First-principles data

1. Fr₃MnBr₅ (space group I4/mcm): r²SCAN+U+rVV10 μ0M 0.16 T
2. HgAl2Te3Se (space group P1): r²SCAN+rVV10 electric field gradient Vzz at Se -14.6 ×10²¹ V/m², EFG asymmetry parameter η at the Se site 0.31
3. KSnI2Br (space group P21/m): r²SCAN+rVV10 E_above_hull 44 meV/atom, cohesive energy 2.82 eV atom⁻¹, density ρ 3.97 g cm⁻³, heat of formation with spin-orbit effects included -1.048 eV atom⁻¹
4. MgZr4Pd (space group P4/mmm): r2SCAN meta-GGA unscreened plasma energy of the conduction electrons 3.29 eV, minimum unscreened plasma energy over polarizations 2.71 eV, lowest bulk plasmon energy 14.75 eV, plasmonic figure of merit −ε′/ε″ at 633 nm 0.19, solar energy absorption of an opaque layer 39 %, T_lum (film thickness 10 nm) 19 %
5. Ca₂Ni₃RhGa₄ (space group P4̄m2): r2SCAN meta-GGA width of the hyperbolic frequency range 0.00 eV, average imaginary part of the interband relative permittivity (800–2500 nm) 48
6. TiTaWRh (space group F4̄3m): r2SCAN meta-GGA imaginary part of the dielectric constant due to interband transitions at 0.5 eV 55, imaginary part of the dielectric constant due to interband transitions at 0.75 eV 57, imaginary part of the dielectric constant due to interband transitions at 1 eV 52, imaginary part of the dielectric constant due to interband transitions at 1.25 eV 63, imaginary part of the dielectric constant due to interband transitions at 1.5 eV 41, imaginary part of the dielectric constant due to interband transitions at 2 eV 42
7. Li₃UNp₂S₆ (space group C2/m): r2SCAN meta-GGA E_above_hull 42 meV/atom, cohesive energy 4.89 eV atom⁻¹, density ρ 5.90 g cm⁻³, heat of formation with spin-orbit effects included -1.785 eV atom⁻¹
8. YMg2Ir (space group Pnma): r2SCAN meta-GGA density of states at the Fermi energy 0.61 per eV per atom
9. SrCa₂GeO (space group P4/mmm): r2SCAN meta-GGA real part of the dielectric function at 633 nm 8.9, imaginary part of the dielectric function at 633 nm 8.7
10. LuWO4 (space group P2/c): r²SCAN+U effective electron mass at 7° to the a* axis 2.3 m_0, electron effective mass me* at 7° from c 4.5 m_0, me* along b 7.4 m_0
11. CsNb₄Cl₁₁ (space group Pmma): r2SCAN meta-GGA energy separation between the two highest valence bands 0.02 eV
12. CaWO₄ (space group Cmc2₁): r2SCAN meta-GGA mean atomic volume 12.8 Å³ per atom [expt.: CaWO4 (I41/a): volume 13.03 Å³/atom (diffraction)]
13. RaPb₃Br₈ (space group Pm3̄m): r²SCAN + spin-orbit coupling Eg (r2SCAN+SOC) 2.54 eV
14. C₁₈H₁₆N₂ (space group P1̄): r²SCAN+rVV10 shifted to the HSE06 gap n(589 nm) at 49° from the a axis 1.57, refractive index n at 20° from [010] (λ = 589 nm) 2.13, n (λ = 589 nm, E at 22° to c) 2.47
15. RbTl₄F₁₂ (space group Im3̄m): r2SCAN meta-GGA average imaginary part of the interband relative permittivity (800–2500 nm) 0.05
16. CuSnIrS₄ (space group Imma): r2SCAN meta-GGA me* 0.50 m_0